erniggliite (Tl$_2$As$_2$SnS$_6$) by HSE06 → theoretical band gap 1.7 eV; vs experiment: optical gap 1.68 eV (at an unstated temperature, by diffuse reflectance)
Ba$_2$TiSiO$_6$ (Fm$\bar{3}$m, #225) by r2SCAN+D3(BJ) → E$_{form}$ -3.2 eV atom⁻¹
TaNb$_2$C$_3$ (P$\bar{6}$m2, #187) by PBE → mean density of states in a window of roughly ±0.2 eV centred on E$_F$ 0.838 states/eV per atom, Voigt–Reuss–Hill shear modulus 112.1 GPa, E$_{Hill}$ 296.3 GPa, c$_{11}$ 475.4 GPa, c$_{12}$ 168.6 GPa, c$_{13}$ 131.3 GPa
AlTaSe$_2$Te$_2$, atomically thin sheet, uniaxial strain of +3% parallel to the shortest primitive vector by PBEsol (remark: doubtful) → E(ε) − E(0) 3.323 meV per atom
trigonal Te, -1% isotropic strain within the (0001) plane by GW (G0W0 from PBE) → theoretical minimum direct band gap 0.398 eV; vs experiment: unstrained Te (P3121): band gap 0.33 eV
YSc$_2$In$_2$N$_5$ (P$\bar{1}$, #2) by r2SCAN+rVV10 → theoretical band gap 1.9 eV
Co$_3$Pd (Imm2, #44), spin polarisation off by PBEsol → lattice parameter a 2.538 angstrom, lattice constant b 8.135 angstrom, cell length c 4.327 angstrom, theoretical density 10.53 g/cm^3, nearest-neighbor distance averaged over all atoms 2.452 angstrom
CuGaS2 (P3m1), -3% biaxial strain in the (0001) plane by PBE+D3 → E(ε) − E(0) 16.41 meV per atom, mean in-plane stress σ$_∥$ (positive = tensile) -4.679 GPa
CuAu-ordered InGaSb$_2$ by PBEsol (remark: doubtful) → c$_{13}$ 33.99 GPa, c$_{33}$ 68.11 GPa, c$_{44}$ 31.09 GPa
Na$_2$FeF$_5$ (C2/c, #15) by PBE+U → E$_{form}$ -2.9 eV atom⁻¹
MnS$_2$ (Pa$\bar{3}$, #205), under uniaxial strain of -2.25% in the [111] direction by MACE-MPA-0 (machine-learned potential) → E(ε) − E(0) 4.028 meV per atom, uniaxial tensile stress (negative in compression) -4.177 GPa
CuBS$_2$ (I$\bar{4}$2d, #122), +1.2% isotropic strain within the (001) plane by PET-OMAD-S (machine-learned potential) → atomic volume 14 Å³/atom